Calculated properties

alpha-tantalum hemicarbide [P-3m1], +2% biaxial strain in the (0001) plane | DFT-PBEsol | volume: 14.0 Å³ per atom; vs experiment: unstrained Ta2C (P-3m1): volume 13.77 Å³/atom (293 K, diffraction)